CaLaZnNbO6 in P1 was studied in r2SCAN, where its average volume per atom equals 12.4 A^3/atom.
Within HSE06, Ti4RhIn in P4/mmm (remark: doubtful: it relaxed to a cell whose proportions differ from the given one's by over 8%) is found to have an average volume per atom of 16.9 A^3/atom.
strontium monotelluride in P6_3/mmc, #194 (pressurized to 3 GPa) was studied in PBEsol (remark: without LO-TO splitting), where its highest-frequency Γ mode without LO–TO splitting equals 177 cm-1.
Within HSE06, InGa4P3As2 in Imm2 is found to have an average volume per atom of 22.4 A^3/atom.
Within vdW-DF, Zn2CuAs in Fm-3m, #225 (remark: doubtful: it includes the strain energy of another functional's geometry) is found to have a formation energy per atom of 0.22 eV/atom.
Within PBEsol+DMFT, YRhIn2 in Cmcm, #63 ((100) in-plane biaxial strain of -0.8%) is found to have a highest long-lived on-site d-electron moment in the paramagnetic (PM) phase of 0.000 Bohr magnetons, a maximum equal-time d-shell moment of 1.145 Bohr magnetons and a mass enhancement m*/m of 1.024.
Within PBEsol, Ag4Al3 in Immm, #71 ((001) in-plane biaxial strain of -2%) is found to have an electronic density of states near the Fermi level (within about 0.2 eV) of 0.242 states/eV per atom, an E_strain of 6.129 meV per atom and a mean biaxial stress (tension positive) of -3.276 GPa.
Li2GaScO4 in I-4, #82 was studied in HSE06+BSE, where its exciton binding energy (lowest direct state) equals 0.753 eV, its E_opt (first bright exciton) equals 5.416 eV and its n at 589 nm including e–h interaction equals 1.863.
Within LDA, CsRbLi2ZrSe4 in P2, #3 is found to have a theoretical E_g (direct) of 2.389 eV.
PtSnSeS2 in C2/m, #12 ((010) in-plane biaxial strain of -0.75%) was studied in r2SCAN+rVV10, where its lowest optical phonon frequency at Γ (imaginary shown as negative) equals 30.12 cm-1.
Within r2SCAN, Sr3SeTe2 in P-3m1, #164 is found to have an electron effective mass of 0.37 m_0.
Within r2SCAN, In4AsSb3 in Pmm2 (+2% biaxial strain in the (001) plane) is found to have a first-shell Sb bond distance (max.) of 2.876 Å and a lattice strain perpendicular to the (001) planes of -2.283 %.
CsK2I3 in P-3m1 was studied in PBEsol, where its mean electronic dielectric constant ε_∞ equals 2.946, its zero-frequency electronic refractive index (directional average) equals 1.716 and its birefringence n_∥ − n_⊥ relative to the optic axis equals 0.009.
Fe6SnGe in P4/mmm (on the lattice of Fe6AlGe) was studied in r2SCAN, where its lowest optical phonon frequency at Γ (imaginary shown as negative) equals 148.5 cm-1.
Cu4Ni2Sn3Sb3 in R32, #155 was studied in PBEsol, where its average volume per atom equals 17.9 A^3/atom.
plumbic oxide in C2/m, #12 was studied in r2SCAN (remark: without LO-TO splitting), where its highest-frequency Γ mode without LO–TO splitting equals 636 cm-1. As measured, PbO2 (P42/mnm) has a highest zone-centre phonon of 653 cm⁻¹ (Raman).